Calculated properties

When unstrained PtTi (Pm-3m) is measured, the volume is 16.26 Å³/atom (diffraction). MEAM (force field) predicts that alpha-PtTi (+3% [001] uniaxial strain) has a V/N of 15.9 Å³ per atom.
HSE06 predicts that AlMg2Zn3Y3La3 (space group #44) has a theoretical band gap of 0.00 eV.
HSE06 predicts that YMg2 (space group #191) has a Debye temperature from elastic wave velocities of 337.4 K.
vdW-DF3-opt1 predicts that GaZn2Pt (space group #123) has a V/N of 14.7 Å³ per atom.
SOGGA predicts that Nb2WTaC4 (space group #156) has a heat of formation of -0.22 eV per atom.
AM05 predicts that Sr2TlTaO6 (space group Fm-3m) (remark: doubtful) has a mh* (harmonic average over directions) of 0.593 m_0.
PBEsol gives La2GeMoO8 (space group #82) a heat of formation of -2.70 eV per atom.
PBEsol gives Pt2TiZrSi2 (space group #115) (under biaxial strain of -4.5% in the (001) plane, other dimensions fixed) a lowest ω_opt(Γ) (< 0 if imaginary) of 114.2 cm-1.